DFT results

Formula, Symmetry, System, Functional, Remark, Result, observed
cubic perovskite ZrCaO3, -, -, MS2, doubtful, harmonic average of the effective mass of holes over crystal directions 1.295 m0, -
rutile WO2, -, "biaxially strained by -3% in the (110) plane, cell otherwise fixed", r2SCAN+SOC, -, DOS within ~0.2 eV of EF 0.196 states/eV per atom, -
ordered W0.25Mo0.75Se0.5Te1.5, "P3m1, trigonal", -, rev-vdW-DF2, -, a 3.475 Å; c-axis length 27.65 Å; volumetric mass density 8.013 g/cm³; mean NN distance 2.687 Å, -
Sn2ZrN4, "Pm, monoclinic", -, HSE06, -, calculated band gap Eg 1.8 eV, -
Nb2TaZrN4, "Pmm2, orthorhombic", -, SevenNet-l3i5 (machine-learned potential), -, E_form -1.2 eV atom⁻¹, -
NbSTe, -, sheet, PBE, -, DOS within ~0.2 eV of EF 1.128 states/eV per atom, -
zinc-blende CdTe, F-43m, -0.8% uniaxial strain along [001], Stillinger-Weber (force field), -, cell volume per atom 34 Å3/atom, unstrained CdTe (F-43m): volume = 34.01 Å³/atom (diffraction)
TlCsBr3, "Pm-3m, cubic", -, SevenNet-0 (machine-learned potential), -, GH 7.11 GPa; E_VRH 18.76 GPa; C11 34.35 GPa; C12 8.73 GPa; C44 4.69 GPa; isotropic Poisson ratio (VRH) 0.319, -
antiperovskite InSc3C, "Pm-3m, cubic", -, PBE, -, GH 81.93 GPa; E_VRH 192.2 GPa; C11 210.7 GPa; C12 41.48 GPa; C44 80.18 GPa; isotropic Poisson ratio (VRH) 0.173, -
Ga2NAs, "Cm, monoclinic", under biaxial strain of +1% in the (001) plane, vdW-DF-cx, -, cell volume per atom 17 Å3/atom, -
TiSiC2, "P3m1, trigonal", "P3m1 chemical order, 38% hetero-pairs", r²SCAN, -, effective mass of electrons 1.14 m0, -
β1-NiZn, P4/mmm, -, PBEsol, -, volumetric mass density 8.944 g/cm³; mean NN distance 2.485 Å; a 2.669 Å; c-axis length 3.234 Å; ⟨d⟩ from the Zn site to its 12 NNs 2.546 Å, "a = 2.751, c = 3.211 Å (tetragonal)"
MgCd2Te3, Immm, -, LDA, doubtful, DOS within ~0.2 eV of EF 0.321 states/eV per atom, -
HgSnSeTe, -, 2D sheet, r²SCAN, doubtful, electron affinity 4.5 eV, -
ordered Zr0.5Ti0.5N, "P3m1, trigonal", under biaxial strain of +0.5% in the (0001) plane, PET-OMAD-S (machine-learned potential), -, cell volume per atom 11 Å3/atom, -
NbN, Fm-3m, -, r²SCAN, -, isotropic Poisson ratio (VRH) 0.329; longitudinal acoustic velocity (polycrystalline average) 7.723 km/s; shear sound speed (polycrystalline) 3.902 km/s; elastic Debye temperature θD 590.5 K, "Poisson's ratio = 0.26 (sound velocity), Debye temperature = 363 K (calorimetric, heat capacity); NbN (hexagonal epsilon-NbN, P63/mmc): longitudinal speed of sound = 8.77 km/s (ceramic, 300 K, ultrasonic interferometry), transverse speed of sound = 4.91 km/s (ceramic, 300 K, ultrasonic interferometry)"
Sr2ZrTiO6, Fm-3m, -, PBEsol, without LO-TO splitting, top zone-centre optical mode 844 cm^-1, -
PbGe, "F-43m, cubic", at 4.5 gigapascals, PET-OMAD-S (machine-learned potential), -, enthalpy difference with respect to the NiAs-type structure 114.1 meV/atom, -
HfTaPtZn, P4mm, -, PET-MAD-S 1.6 (machine-learned potential), -, frequency of the lowest Γ-point optical mode (negative values denote imaginary frequencies) 77.95 cm^-1, -
ordered Sn0.5Si0.5O2, "P-3m1, trigonal", -, MACE-MPA-0 (machine-learned potential), -, cell volume per atom 22 Å3/atom, -
Ge6SSe3Te2, "C2/m, monoclinic", -, PET-OMat-S (machine-learned potential), -, E_form -0.1 eV atom⁻¹, -
KAsO2, Pbcm, -, PBEsol, -, static k value 7, -
ordered WS1.5Se0.5, -, 2D sheet, LDA, -, calculated minimum vertical band gap 1.793 eV, -
Al2InPAs2, "Imm2, orthorhombic", -, WC, -, calculated band gap Eg 1.0 eV, -
Ga2ZnS4, "Ama2, orthorhombic", -, PBE+D4, -, E_form -0.9 eV atom⁻¹, -
ordered GeZr0.5Ti0.5O3, "Pmm2, orthorhombic", -, r²SCAN, doubtful: it includes the strain energy of another functional's geometry, E_form -2.4 eV atom⁻¹, -
AgCu2Zr, "Fm-3m, cubic", -, PBE+SOC, -, DOS within ~0.2 eV of EF 0.757 states/eV per atom; Fermi-surface average of vF 3.967 10⁵ m/s, -
NiCoGeSi, "Pmm2, orthorhombic", under biaxial strain of +2.4% in the (010) plane, AM05, -, calculated band gap Eg 0.0 eV, -
AuIrLa2Si2, "Imm2, orthorhombic", uniaxial strain ε = +1.5% along [100], PBEsol, -, largest Au–ligand distance in the first coordination shell 2.495 Å; avg. transverse strain εT -0.457 %, -
PbGe3Se4, "Pm, monoclinic", -, B3LYP, -, calculated minimum vertical band gap 1.926 eV, -
Al5BN6, P3m1, -, PBEsol, -, cell volume per atom 10 Å3/atom, -
Ti3C2Si MAX phase, -, -, PBEsol, -, a 3.043 Å; c-axis length 17.59 Å; volumetric mass density 4.608 g/cm³; mean NN distance 2.191 Å, "a = 3.067, c = 17.671 Å (312 MAX phase), density = 4.52 g/cm³ (theoretical density from lattice parameters)"